Task: estimate the DFT-PBEsol result for BaCaTi2O6 [P4/mmm].
Answer: computed energy gap 1.84 eV

Task: estimate the DFT-r2SCAN result for monoclinic ordered Hf<sub>0.5</sub>Ti<sub>0.5</sub>O<sub>2</sub> [P2<sub>1</sub>, monoclinic].
Answer: computed energy gap 3.10 eV
Experimentally, Hf0.5Ti0.5O2 (orthorhombic, Pbcn) has an optical gap of 3.42 eV (nanostructure, nanocrystalline sputtered film, allowed indirect transition, optical transmission).

Q: What does GW (G₀W₀@PBE) give for orthorhombic RbNbO<sub>3</sub> [Amm2, orthorhombic] (fixed KNbO<sub>3</sub> cell)?
A: The computed energy gap is 3.08 eV.

Q: What does DFT-PBE give for orthorhombic ScRe<sub>2</sub>SiC [Cmcm, orthorhombic] (fixed YRe<sub>2</sub>SiC cell)?
A: The computed energy gap is 0.00 eV.

Q: What does HSE06@PBE give for a sheet of Mo2SSe3 (-0.8% biaxial strain in its plane)?
A: The computed energy gap is 2.02 eV.

Task: estimate the DFT (LDA) result for NbReS3Te [P3m1].
Answer: computed energy gap 0.00 eV

Task: estimate the PBE0 result for rhombohedral ordered Sn<sub>0.25</sub>Ge<sub>0.125</sub>Si<sub>0.625</sub> [R3m, rhombohedral] ((100) biaxial strain, ε = +2%).
Answer: computed energy gap 0.78 eV

Q: What does PW91 give for Ge3Si3N8 [C2] (on the lattice of Hf3Si3N8)?
A: The computed energy gap is 1.66 eV.

Task: estimate the RPBE result for trigonal Cu<sub>2</sub>InAlO<sub>4</sub> [P-3m1, trigonal] (+1.2% [1-100] uniaxial strain).
Answer: computed energy gap 0.65 eV

Task: estimate the GW (G₀W₀@PBE) result for B20 RuGe [P2<sub>1</sub>3, cubic] (remark: doubtful: the step to a band edge, which was taken from another method's bands, may not hold here).
Answer: computed energy gap 0.25 eV
Measurements on it find a band gap of 0.15 eV (B20 cubic, ceramic, electrical resistivity).

Q: What does HSE06@PBE give for cubic BaZrO3 [Pm-3m] (+1% uniaxial strain along [111], other dimensions held)?
A: The computed energy gap is 4.92 eV.
Experiment gives unstrained BaZrO3 (Pm-3m) a band gap of 5.02 eV (powder, diffuse reflectance).

Task: estimate the PBEsol0 result for rhombohedral KSbN<sub>2</sub>O<sub>8</sub> [R-3, rhombohedral].
Answer: computed energy gap 4.53 eV

Task: estimate the LAK result for monoclinic TaVO<sub>5</sub> [P2<sub>1</sub>/m, monoclinic] ((010) biaxial strain, ε = +1.5%).
Answer: computed energy gap 2.00 eV

Q: What does DFT-PBEsol give for a 2D sheet of HfTiS<sub>2</sub>Se<sub>2</sub> (uniaxially strained by +2.4% along a shortest lattice vector) (remark: doubtful: the gap is so narrow that the bands may be crossed or inverted)?
A: The computed energy gap is 0.11 eV.

Q: What does DFT (LDA) give for cubic Ba<sub>2</sub>ZrTiO<sub>6</sub> [Fm-3m, cubic] (at a pressure of 5 GPa)?
A: The computed energy gap is 2.46 eV.
Experimentally, Ba2ZrTiO6 (alloy, Pm-3m) at ambient pressure has a band gap of 3.3 eV (diffuse reflectance).

Q: What does PBE0@PBE give for NbNO [I41md] (at 4 GPa)?
A: The computed energy gap is 3.05 eV.
Experiment gives NbNO (P21/c) a band gap of 2.1 eV (film).

Task: estimate the DFT-r2SCAN result for tetragonal Pb<sub>2</sub>HfZrO<sub>6</sub> [P4mm, tetragonal] ((110) biaxial strain, ε = -0.8%).
Answer: computed energy gap 2.64 eV

Task: estimate the DFT-PBE result for orthorhombic Ta<sub>8</sub>C<sub>3</sub>N<sub>5</sub> [Pmm2, orthorhombic] (Pmm2 ordered phase, 42% dissimilar pairs).
Answer: computed energy gap 0.00 eV

Q: What does HSE06@PBE give for cubic ordered Al<sub>0.25</sub>In<sub>0.75</sub>As [P-43m, cubic]?
A: The computed energy gap is 0.83 eV.

Task: estimate the GW (G₀W₀@PBE) result for Sc2Se2Te [I-4m2] (remark: doubtful: the step to a band edge, which was taken from another method's bands, may not hold here).
Answer: computed energy gap 1.08 eV

Q: What does HSE06@PBE give for orthorhombic ordered Cd<sub>0.5</sub>Zn<sub>0.5</sub>F<sub>2</sub> [Cmmm, orthorhombic] (-3% [100] uniaxial strain, lateral dimensions fixed)?
A: The computed energy gap is 5.37 eV.

Q: What does DFT-HSE06 give for trigonal AuInSeTe [P3m1, trigonal] (at a pressure of 8 GPa)?
A: The computed energy gap is 0.00 eV.

Q: What does HSE06@PBE give for trigonal ordered MoS<sub>0.25</sub>Se<sub>1.75</sub> [P3m1, trigonal] (biaxially strained by -3.6% in the (0001) plane, cell otherwise fixed)?
A: The computed energy gap is 1.05 eV.

Task: estimate the HSE06@PBE result for monoclinic KLaSiS<sub>4</sub> [P2<sub>1</sub>/m, monoclinic] (-1% [100] uniaxial strain).
Answer: computed energy gap 3.84 eV

Task: estimate the GFN1-xTB (tight binding) result for monoclinic SnSi<sub>3</sub>C<sub>2</sub>Ge<sub>2</sub> [Cm, monoclinic] ((001) biaxial strain, ε = -0.5%).
Answer: computed energy gap 0.00 eV

Task: estimate the DFT-PBEsol result for rhombohedral YAl<sub>3</sub>O<sub>6</sub> [R-3, rhombohedral].
Answer: computed energy gap 4.99 eV

Task: estimate the LDA (VWN) result for WAsBr [P-6m2].
Answer: computed energy gap 0.00 eV

Task: estimate the DFT-PBEsol result for half-Heusler TiPdSn [F-43m].
Answer: computed energy gap 0.50 eV

Q: What does GW (G₀W₀@PBE) give for rhombohedral PbSnSSe [R3m, rhombohedral] (remark: doubtful: the step to a band edge, which was taken from another method's bands, may not hold here)?
A: The computed energy gap is 0.00 eV.

Q: What does DFT-r2SCAN give for trigonal ZrSe<sub>2</sub> [P-3m1, trigonal]?
A: The computed energy gap is 0.32 eV.
Experimentally, it has a band gap of 1.2 eV (1T).

Q: What does DFT-PBEsol give for CoAgNi [P3m1] (-1.5% uniaxial strain along [0001]) (remark: doubtful)?
A: The computed energy gap is 0.00 eV.

Task: estimate the WC result for hexagonal LaPbGe [P-6m2, hexagonal].
Answer: computed energy gap 0.00 eV